Calculated properties

At the r²SCAN level, Ni9Pd2Pt [P4/mmm] shows a formation energy of -0.01 eV/atom. According to r²SCAN, NaGd(SO4)2 [P21/m] has an elastic constant C11 of 94.6 GPa, an elastic constant C12 of 18.5 GPa, an elastic constant C13 of 23.9 GPa, an elastic constant C22 of 154 GPa, an elastic constant C23 of 20.1 GPa and an elastic constant C33 of 55.3 GPa. According to r²SCAN, Cr2FeCo9 [P4/mmm] has an average Bader charge of Cr of 0.75 e, an average Bader charge of Fe of 0.31 e and an average Bader charge of Co of -0.20 e. At the r²SCAN level, ThFe4As12 [Im-3] shows an electron occupation of the 6d subshell per thorium atom of 2.6, an electron occupation of the 5f subshell per thorium atom of 0.8, an occupied Th 5f band center relative to the valence band maximum of -1.86 eV, an electron occupation of the 3d subshell per iron atom of 7.1, an occupied Fe 3d band center relative to the valence band maximum of -1.51 eV and an electron occupation of the 4s subshell per arsenic atom of 1.6. According to r²SCAN, Zr6MoBi2 [P-62m] has an imaginary part of the interband dielectric function at 0.5 eV of 83, an imaginary part of the interband dielectric function at 0.75 eV of 55, an imaginary part of the interband dielectric function at 1 eV of 46, an imaginary part of the interband dielectric function at 1.25 eV of 34, an imaginary part of the interband dielectric function at 1.5 eV of 26 and an imaginary part of the interband dielectric function at 2 eV of 22. At the r²SCAN level, LaCo2B6 [Immm] shows a ħω_p of 2.80 eV, a r.m.s. Fermi speed of 3.08 ×10⁵ m/s, a ρ_0λ product of 20.9 ×10⁻¹⁶ Ω m², a lowest plasma frequency ω_p of 1.62 eV, a maximum plasma frequency of 3.72 eV and a ρ_0λ along the best axis of 13.0 ×10⁻¹⁶ Ω m². At the r²SCAN+rVV10 level, Ru-99 Moessbauer spectrometry of RuS3Cl8 [P-1] shows a ruthenium isomer shift referenced to metallic ruthenium of -0.41 mm/s, a quadrupolar coupling constant at the Ru nucleus of -0.46 mm/s, a Ru-site V_zz of -5.97 ×10²¹ V/m² and a η_Q(Ru) of 0.15. According to r²SCAN, InOF [Fddd] has an average volume per atom of 12.6 Å³/atom. In experiments on it, the volume is 12.48 Å³/atom (diffraction). According to r²SCAN, MnAu7 [I4/mmm] has an average imaginary part of the interband relative permittivity (800–2500 nm) of 22. At the HSE level, Cs2SrI2Cl2 [I4/mmm] shows a calculated smallest direct band-gap energy E_g,dir of 5.26 eV, a calculated E_gap with SO coupling of 4.93 eV and a calculated smallest direct gap including spin–orbit coupling (SOC) of 4.93 eV. At the r²SCAN+rVV10 level, Cs2Pd2NpS4 [C2/m] shows a calculated E_g of 0.00 eV. According to r²SCAN, ScRhCuSn [F-43m] has an average Bader charge of Sc of 1.55 e, an average Bader charge of Rh of -1.27 e, an average Bader charge of Cu of -0.32 e and an average Bader charge of Sn of 0.04 e. At the r²SCAN shifted to the HSE06 gap level, Rb2PtC2 [P-3m1] shows an energy at which direct absorption first reaches 10 per micrometre of 1.84 eV and an ideal solar cell efficiency η (thickness L = 0.5 μm, direct absorption) of 27.3 %. At the r²SCAN level, WPd2Pt3 [Cmmm] shows an average Bader volume of W of 12.8 Å3, an average Bader volume of Pd of 14.2 Å3 and an average Bader volume of Pt of 16.4 Å3. According to HSE, Sr4Fe3MoO12 [Im-3m] has a largest sphere-integrated Fe moment magnitude of 3.95 Bohr magnetons and a largest sphere-integrated O moment magnitude of 0.12 Bohr magnetons. At the r²SCAN level, BaAgF6 [R-3m] shows a formation energy of -2.17 eV/atom. At the r²SCAN level, MnCr2Se2S2 [F-43m] shows a local magnetic moment on Cr of 2.87 Bohr magnetons, a local magnetic moment on Se of -0.10 Bohr magnetons and a local magnetic moment on S of -0.07 Bohr magnetons. At the r²SCAN level, LaScPt2Al [I-4m2] shows an average volume per atom of 21.2 Å³/atom. According to r²SCAN+U, Tl2NiO4 [Ima2] has a magnitude of m_s(Ni) with SOC of 1.70 Bohr magnetons. At the r²SCAN+rVV10 level, Rb2SeCl6 [Fm-3m] shows an average Bader charge of Rb of 0.88 e, an average Bader charge of Se of 1.27 e and an average Bader charge of Cl of -0.51 e. According to r²SCAN, La3Mg3Pt2Au [P-62m] has a position of the reflectivity dip of 400 nm and a reflectance at the dip of 38 %. According to r²SCAN, NaCu3V4O12 [Im-3] has a modulus of elasticity in shear of 126 GPa, a Young's modulus of elasticity of 322 GPa, a Poisson's ratio σ of 0.27, a crystal density of 5.37 g/cm³, a bulk modulus under hydrostatic loading of 238 GPa and a universal anisotropy factor A_U of 0.17. According to r²SCAN, Sc4CS [C2/m] has a Sc 3d partial density of states at the Fermi level per eV per Sc atom of 0.76, a C 2p partial density of states at the Fermi level per eV per C atom of 0.077 and a S 3p partial density of states at the Fermi level per eV per S atom of 0.036. At the r²SCAN level, Ba2Rh3Ge [R-3m] shows a width of the hyperbolic region of 0.00 eV and an average imaginary part of the interband relative permittivity (800–2500 nm) of 27.